Simulation summary

rMS-RPBEl predicts that WC-type NbN (P-6m2) (+0.75% shear strain between [1-100] and [0001]) has a density of states within about 0.2 eV of the Fermi level of 0.106 states/eV per atom, an energy relative to the unstrained cell of 0.495 meV/atom and a shear stress of 1.684 GPa.
optB88-vdW predicts that orthorhombic Ag7Al (Fmmm) (+1.5% shear strain between [010] and [100]) has a density of states within about 0.2 eV of the Fermi level of 0.280 states/eV per atom.
HSE06 gives tetragonal Ti4CrN4 (I4/m) (+3.6% biaxial strain in the (001) plane) a density of states within about 0.2 eV of the Fermi level of 0.309 states/eV per atom, a spin polarisation near the Fermi level of 11.77 %, a largest spin moment on one atom of 2.908 μB, an energy relative to the unstrained cell of 32.49 meV/atom and a mean in-plane stress, positive in tension of 13.08 GPa.
HSE06 predicts that tetragonal MnCoZn2 (I4/mmm) (at 6 GPa) has a density of states within about 0.2 eV of the Fermi level of 0.224 states/eV per atom, a spin polarisation near the Fermi level of 12.21 % and a largest spin moment on one atom of 3.879 μB.
HSE03 gives Mn3ZnGe2 (P6/mmm) (on the lattice of Mn3SnGe2) a density of states within about 0.2 eV of the Fermi level of 0.412 states/eV per atom, a spin polarisation near the Fermi level of -57.78 % and a largest spin moment on one atom of 3.529 μB.
HISS predicts that trigonal LaDyCu2Si2 (P-3m1) (remark: doubtful) has a density of states within about 0.2 eV of the Fermi level of 0.800 states/eV per atom.
PBEsol gives hexagonal CeZnIn (P63/mmc) (remark: doubtful) a density of states within about 0.2 eV of the Fermi level of 2.281 states/eV per atom.
LDA predicts that hexagonal silicon monotelluride (SiTe) (P63mc) has a density of states within about 0.2 eV of the Fermi level of 0.490 states/eV per atom, a mean Fermi velocity of 3.524 10⁵ m/s and an energy relative to the Cmc21 structure of 374.4 meV/atom.
HSE06 gives monoclinic Pt2NiCo3 (C2/m) a density of states within about 0.2 eV of the Fermi level of 0.330 states/eV per atom, a spin polarisation near the Fermi level of -23.53 % and a largest spin moment on one atom of 2.275 μB.
HSE06 predicts that trigonal Ga4NAs3 (P3m1) has a density of states within about 0.2 eV of the Fermi level of 0.041 states/eV per atom.
HSE06 gives Ag2Li2MoO4 (C2/m) a density of states within about 0.2 eV of the Fermi level of 0.087 states/eV per atom.
WC predicts that rhombohedral Pd6Se (R-3m) has a density of states within about 0.2 eV of the Fermi level of 0.807 states/eV per atom.
r2SCAN gives rhombohedral MgVBr6 (R-3) (+1.5% biaxial strain in the (0001) plane) a density of states within about 0.2 eV of the Fermi level of 0.531 states/eV per atom, a spin polarisation near the Fermi level of 99.61 %, a largest spin moment on one atom of 1.413 μB, an energy relative to the unstrained cell of 1.747 meV/atom and a mean in-plane stress, positive in tension of 0.692 GPa.
SCAN predicts that tetragonal VSn (I4/mmm) has a density of states within about 0.2 eV of the Fermi level of 0.777 states/eV per atom and a mean Fermi velocity of 3.043 10⁵ m/s.
r2SCAN gives orthorhombic Zr2TaNbGe2 (Immm) (+2.4% biaxial strain in the (001) plane) (remark: doubtful: the average over energy may be far from the value at the Fermi level itself, and can even change the other way) a density of states within about 0.2 eV of the Fermi level of 0.474 states/eV per atom.
r2SCAN predicts that orthorhombic Y2Au3Si (Pmm2) (+1% biaxial strain in the (100) plane) has a density of states within about 0.2 eV of the Fermi level of 0.418 states/eV per atom and a mean in-plane stress, positive in tension of 2.574 GPa.
PBEsol+SOC gives Fe2C (I4/mcm) a density of states within about 0.2 eV of the Fermi level of 0.897 states/eV per atom, a largest spin moment on one atom of 1.690 μB and a largest orbital moment on one atom, in size of 0.028 μB.
r2SCAN gives tetragonal Ca5Au4Ga (P4/mmm) (on the lattice of Ca5Au4Mg) (remark: doubtful) a density of states within about 0.2 eV of the Fermi level of 0.672 states/eV per atom.
MS-PBEl gives hexagonal MnCoGe (P-62m) a density of states within about 0.2 eV of the Fermi level of 0.428 states/eV per atom, a spin polarisation near the Fermi level of -57.10 % and a largest spin moment on one atom of 3.413 μB. As measured, MnCoGe (hexagonal Ni2In-type, P63/mmc) has an ordered moment of 2.4 μB (for Mn, NMR).
PBEsol predicts that monoclinic In5N2Sb3 (Cm) has a density of states within about 0.2 eV of the Fermi level of 0.157 states/eV per atom.
PBEsol gives cubic MnAg2Sn (Fm-3m) a density of states within about 0.2 eV of the Fermi level of 0.338 states/eV per atom, a mean Fermi velocity of 7.034 10⁵ m/s, a spin polarisation near the Fermi level of -36.02 %, an elastic constant C11 of 90.49 GPa, an elastic constant C12 of 100.1 GPa and an elastic constant C44 of 48.86 GPa.
optPBE-vdW predicts that tetragonal Mg2Nb2Sc (I4/mmm) (on the lattice of Mg2Hf2Sc) has a density of states within about 0.2 eV of the Fermi level of 0.864 states/eV per atom.
HSE06 predicts that hexagonal titanium monosulfide (TiS) (P-6m2) (+2.4% biaxial strain in the (11-20) plane, other dimensions held) has a density of states within about 0.2 eV of the Fermi level of 0.096 states/eV per atom.
PBEsol gives Mn2Mo2Cr3Ru (Pmmm) (remark: doubtful) a density of states within about 0.2 eV of the Fermi level of 1.049 states/eV per atom, a spin polarisation near the Fermi level of 45.62 % and a largest spin moment on one atom of 2.822 μB.
LDA predicts that HfSe3 (P21/m) (-3% biaxial strain in the (001) plane) has a density of states within about 0.2 eV of the Fermi level of 0.272 states/eV per atom, an energy relative to the unstrained cell of 20.25 meV/atom and a mean in-plane stress, positive in tension of -4.851 GPa.
PBEsol gives orthorhombic La2Pt2SiGe3 (Amm2) a density of states within about 0.2 eV of the Fermi level of 0.363 states/eV per atom.
HSEsol+SOC gives orthorhombic Ca2LiAuIn4 (Amm2) a density of states within about 0.2 eV of the Fermi level of 0.266 states/eV per atom.
r2SCAN predicts that orthorhombic TaV3Cu4 (Pmm2) has a density of states within about 0.2 eV of the Fermi level of 0.556 states/eV per atom.
PBEsol predicts that orthorhombic copper germanium telluride (Cu2GeTe3) (Imm2) (at 2 GPa) has a density of states within about 0.2 eV of the Fermi level of 0.165 states/eV per atom, a shear modulus (Hill average) of 23.63 GPa, a Young's modulus (Hill average) of 63.53 GPa, a Poisson's ratio (Hill average) of 0.344, a longitudinal speed of sound in a polycrystal of 3.953 km/s and a transverse speed of sound in a polycrystal of 1.928 km/s.
r2SCAN predicts that tetragonal YCuZnGe2 (I4mm) has a density of states within about 0.2 eV of the Fermi level of 0.267 states/eV per atom.
optB88-vdW predicts that tetragonal TiMoCN (P4/mmm) (on the lattice of TiZrCN) has a density of states within about 0.2 eV of the Fermi level of 0.654 states/eV per atom and a mean Fermi velocity of 4.975 10⁵ m/s.
PBEsol gives NiAg2CuO4 (P2/m) a density of states within about 0.2 eV of the Fermi level of 0.552 states/eV per atom, a spin polarisation near the Fermi level of -19.89 % and a largest spin moment on one atom of 0.479 μB.